First-principles data

| compound | space group | case | theory | result | expt. |
|---|---|---|---|---|---|
| stishovite (SiO2) | - | (100) facet, 6.4 Å film | HSE06@PBE | calculated lowest direct band-gap energy E_dir 6.498 eV | bulk SiO2 (P42/mnm): optical gap 8.75 eV (single crystal, 290 K, optical absorption threshold) |
| ordered Sc0.8In0.2N | R-3m | point defect V_Sc⁰ (site 2 of 2), 30-atom cell, from the pure elements | GGA-PBEsol | defect formation energy 9.74 eV | - |